Computed values

Ge<sub>3</sub>C (P3m1), -1.6% [11-20] uniaxial strain by PBEsol → a-axis lattice constant 3.613 angstrom, length of lattice vector c 12.13 angstrom, density 5.631 g/cm^3, mean NN distance 2.140 angstrom, minimum distance from C to its nearest neighbors 1.992 angstrom, maximum distance from C to its first-shell neighbors 2.173 angstrom
8H-zinc sulfide (P6<sub>3</sub>mc), -1.2% isotropic strain within the (0001) plane by r²SCAN → a-axis lattice constant 3.763 angstrom, length of lattice vector c 25.08 angstrom, density 4.208 g/cm^3, mean NN distance 2.318 angstrom, minimum distance from Zn to its nearest neighbors 2.318 angstrom, maximum distance from Zn to its first-shell neighbors 2.330 angstrom; vs experiment: unstrained ZnS (8H, P63mc): a = 3.82, c = 24.96 Å; unstrained ZnS (phase not stated): density 4.1 g/cm³
AuCuSn<sub>2</sub> (P-3m1) by PBEsol → a-axis lattice constant 4.226 angstrom, length of lattice vector c 15.84 angstrom, density 10.13 g/cm^3, mean NN distance 2.660 angstrom
Ni<sub>2</sub>Ga<sub>6</sub>B<sub>4</sub>O<sub>17</sub> (Cm) by PBE+U → a-axis lattice constant 15.57 angstrom, lattice parameter b 5.860 angstrom, length of lattice vector c 11.07 angstrom, conventional unit cell angle β 134.6 deg
ferroelectric orthorhombic hafnium oxide, pressure: 2.5 GPa by r²SCAN → a-axis lattice constant 5.203 angstrom, lattice parameter b 4.993 angstrom, length of lattice vector c 5.018 angstrom, density 10.72 g/cm^3, mean NN distance 2.048 angstrom, minimum distance from O to its nearest neighbors 2.020 angstrom; vs experiment: HfO2 (phase not stated) at ambient pressure: density 10.2 g/cm³
In2TeS (Fmmm), +1% biaxial strain in the (010) plane by r²SCAN → a-axis lattice constant 7.055 angstrom, lattice parameter b 11.67 angstrom, length of lattice vector c 11.89 angstrom, density 5.286 g/cm^3, mean NN distance 2.842 angstrom, minimum distance from Te to its nearest neighbors 2.822 angstrom
příbramite (copper antimony diselenide), +2.4% isotropic strain within the (010) plane by PBE → a-axis lattice constant 6.620 angstrom, lattice parameter b 3.994 angstrom, length of lattice vector c 15.38 angstrom, density 5.605 g/cm^3, mean NN distance 2.493 angstrom, minimum distance from Se to its nearest neighbors 2.439 angstrom
InNbO2S2 (P21), +1.6% biaxial strain in the (001) plane by PBEsol → a-axis lattice constant 5.840 angstrom, lattice parameter b 5.776 angstrom, length of lattice vector c 5.768 angstrom, density 5.218 g/cm^3, mean NN distance 2.170 angstrom, minimum distance from S to its nearest neighbors 2.546 angstrom
MgZn<sub>5</sub>O<sub>6</sub> (P3m1), +1.5% [1-100] uniaxial strain by PBEsol → a-axis lattice constant 3.278 angstrom, length of lattice vector c 15.52 angstrom, density 5.198 g/cm^3, mean NN distance 1.976 angstrom, minimum distance from Mg to its nearest neighbors 1.964 angstrom, maximum distance from Mg to its first-shell neighbors 1.986 angstrom
shandite-type Rh<sub>3</sub>Pb<sub>2</sub>S<sub>2</sub> by PBEsol → a-axis lattice constant 5.714 angstrom, length of lattice vector c 13.79 angstrom, density 10.06 g/cm^3, mean NN distance 2.464 angstrom; vs experiment: a = 5.704 Å (rhombohedral), density 10.08 g/cm³ (rhombohedral, calculated from X-ray cell)
molybdenum (Mo) (Im-3m), pressure: 1.5 GPa by r²SCAN → a-axis lattice constant 3.148 angstrom, density 10.22 g/cm^3, mean NN distance 2.726 angstrom, minimum distance from Mo to its nearest neighbors 2.726 angstrom, maximum distance from Mo to its first-shell neighbors 2.726 angstrom, dilatation ΔV/V -0.540 %; vs experiment: Mo (bc cubic, Im-3m) at ambient pressure: density 10.2 g/cm³ (293 K); Mo (bcc, Im-3m) at ambient pressure: a = 3.147 Å (polycrystal, 298 K, sintered bar and arc-cast ingot, polished section)
La<sub>3</sub>Ti<sub>2</sub>N<sub>3</sub>O<sub>4</sub> (I-4m2), +2% [110] uniaxial strain by PBE → a-axis lattice constant 3.979 angstrom, length of lattice vector c 20.64 angstrom, density 6.289 g/cm^3, mean NN distance 2.153 angstrom, minimum distance from Ti to its nearest neighbors 1.926 angstrom, maximum distance from Ti to its first-shell neighbors 2.004 angstrom
ZrMo<sub>3</sub>Se<sub>3</sub>Te<sub>5</sub> (Pm), +2.25% isotropic strain within the (001) plane by PBE+D3(BJ) → a-axis lattice constant 6.534 angstrom, lattice parameter b 3.438 angstrom, length of lattice vector c 12.71 angstrom, density 7.329 g/cm^3, mean NN distance 2.652 angstrom, minimum distance from Mo to its nearest neighbors 2.521 angstrom
ScBa<sub>2</sub>Cu<sub>3</sub>O<sub>7</sub> (Pmmm), pressure: 4 GPa by PBEsol → a-axis lattice constant 3.696 angstrom, lattice parameter b 3.795 angstrom, length of lattice vector c 11.23 angstrom, density 6.557 g/cm^3, mean NN distance 2.028 angstrom, minimum distance from Cu to its nearest neighbors 1.852 angstrom
Ga<sub>7</sub>AlP<sub>8</sub> (P3m1) by PBEsol → a-axis lattice constant 3.835 angstrom, length of lattice vector c 25.28 angstrom, density 3.935 g/cm^3, mean NN distance 2.353 angstrom, minimum distance from P to its nearest neighbors 2.352 angstrom, maximum distance from P to its first-shell neighbors 2.374 angstrom
Ga<sub>3</sub>N<sub>2</sub>P (P3m1), -1% isotropic strain within the (0001) plane by PBEsol → a-axis lattice constant 3.352 angstrom, length of lattice vector c 16.95 angstrom, density 5.397 g/cm^3, mean NN distance 2.027 angstrom, minimum distance from N to its nearest neighbors 1.943 angstrom, maximum distance from N to its first-shell neighbors 2.021 angstrom
Sr<sub>2</sub>Ti<sub>2</sub>O<sub>3</sub>Se<sub>3</sub> (Cmmm), pressure: 3 GPa by PBE → a-axis lattice constant 7.546 angstrom, lattice parameter b 9.364 angstrom, length of lattice vector c 5.136 angstrom, density 5.087 g/cm^3, mean NN distance 2.346 angstrom, minimum distance from O to its nearest neighbors 1.928 angstrom
dolomite-type SrB2SnO6 (R-3) by PBE → a-axis lattice constant 5.000 angstrom, length of lattice vector c 17.11 angstrom, density 4.357 g/cm^3, mean NN distance 1.575 angstrom, minimum distance from O to its nearest neighbors 1.387 angstrom, maximum distance from O to its first-shell neighbors 1.387 angstrom; vs experiment: a = 4.941, c = 16.768 Å (diffraction)
ZrTiSe<sub>4</sub>, isolated sheet by PBEsol → a-axis lattice constant 3.609 angstrom, lattice parameter b 6.256 angstrom, mean NN distance 2.576 angstrom, out-of-plane distance between the outermost atoms 3.184 angstrom
La<sub>2</sub>NiGeO<sub>6</sub> (P4/mmm) by PBEsol → a-axis lattice constant 3.816 angstrom, length of lattice vector c 7.767 angstrom, density 7.418 g/cm^3, mean NN distance 2.029 angstrom
MoVS<sub>3</sub>Se (P3m1), +1.5% [1-100] uniaxial strain by PBE+D3(BJ) → a-axis lattice constant 3.210 angstrom, length of lattice vector c 12.03 angstrom, density 5.031 g/cm^3, mean NN distance 2.393 angstrom, minimum distance from Se to its nearest neighbors 2.482 angstrom, maximum distance from Se to its first-shell neighbors 2.493 angstrom
Zr<sub>4</sub>WC<sub>5</sub> (R-3m) by r²SCAN → a-axis lattice constant 3.275 angstrom, length of lattice vector c 40.17 angstrom, density 8.130 g/cm^3, mean NN distance 2.300 angstrom, minimum distance from C to its nearest neighbors 2.231 angstrom, maximum distance from C to its first-shell neighbors 2.352 angstrom
aluminum diboride (AlB<sub>2</sub>) (P6/mmm), -3% isotropic strain within the (0001) plane by PBEsol → a-axis lattice constant 2.911 angstrom, length of lattice vector c 3.278 angstrom, density 3.355 g/cm^3, mean NN distance 1.903 angstrom, minimum distance from Al to its nearest neighbors 2.348 angstrom, maximum distance from Al to its first-shell neighbors 2.348 angstrom; vs experiment: unstrained AlB2 (AlB2 type, P6/mmm): a = 3.009, c = 3.262 Å; unstrained AlB2 (P6/mmm): density 3.19 g/cm³ (298 K)
Ta<sub>6</sub>Mo (C2/m) by PBEsol → a-axis lattice constant 10.31 angstrom, lattice parameter b 3.242 angstrom, length of lattice vector c 7.313 angstrom, density 16.23 g/cm^3, mean NN distance 2.771 angstrom, conventional unit cell angle β 98.35 deg
Zn<sub>2</sub>SeTe (P3m1) by LDA → a-axis lattice constant 4.084 angstrom, length of lattice vector c 6.720 angstrom, density 5.772 g/cm^3, mean NN distance 2.460 angstrom
TiNbRu2 (P4/mmm), -2.25% uniaxial strain along [110] by PBEsol → a-axis lattice constant 3.032 angstrom, length of lattice vector c 6.374 angstrom, density 9.722 g/cm^3, mean NN distance 2.618 angstrom, minimum distance from Nb to its nearest neighbors 2.705 angstrom, maximum distance from Nb to its first-shell neighbors 3.187 angstrom
HfPtSe<sub>2</sub>Te<sub>2</sub> (P2/m) by r2SCAN+D3(BJ) → a-axis lattice constant 6.444 angstrom, lattice parameter b 3.842 angstrom, length of lattice vector c 6.839 angstrom, density 8.143 g/cm^3, mean NN distance 2.632 angstrom, conventional unit cell angle β 108.7 deg
lithium indium oxide (LiInO<sub>2</sub>) (R-3m), -0.75% [0001] uniaxial strain by PBEsol → a-axis lattice constant 3.179 angstrom, length of lattice vector c 14.84 angstrom, density 5.897 g/cm^3, mean NN distance 2.203 angstrom, minimum distance from Li to its nearest neighbors 2.234 angstrom, maximum distance from Li to its first-shell neighbors 2.234 angstrom
Sn5Ge11 (P3m1), at 2 GPa by r²SCAN → a-axis lattice constant 4.168 angstrom, length of lattice vector c 27.37 angstrom, density 5.617 g/cm^3, mean NN distance 2.502 angstrom, minimum distance from Sn to its nearest neighbors 2.581 angstrom, maximum distance from Sn to its first-shell neighbors 2.808 angstrom
Ag<sub>2</sub>CoVF<sub>7</sub> (Imma) by PBE+U → a-axis lattice constant 7.622 angstrom, lattice parameter b 10.60 angstrom, length of lattice vector c 7.735 angstrom
Mo<sub>4</sub>S<sub>5</sub>SeTe<sub>2</sub> (Cm), -0.75% isotropic strain within the (100) plane by rev-vdW-DF2 → a-axis lattice constant 26.86 angstrom, lattice parameter b 3.254 angstrom, length of lattice vector c 5.602 angstrom, density 6.072 g/cm^3, mean NN distance 2.468 angstrom, minimum distance from Mo to its nearest neighbors 2.389 angstrom
cubic perovskite lead titanate, pressure: 7.5 GPa by PBEsol → a-axis lattice constant 3.871 angstrom, density 8.675 g/cm^3, mean NN distance 2.096 angstrom, minimum distance from O to its nearest neighbors 1.936 angstrom, maximum distance from O to its first-shell neighbors 1.936 angstrom, dilatation ΔV/V -3.550 %; vs experiment: PbTiO3 (cubic, Pm-3m) at ambient pressure: a = 3.97 Å; PbTiO3 (macedonite, tetragonal perovskite, P4mm) at ambient pressure: density 7.82 g/cm³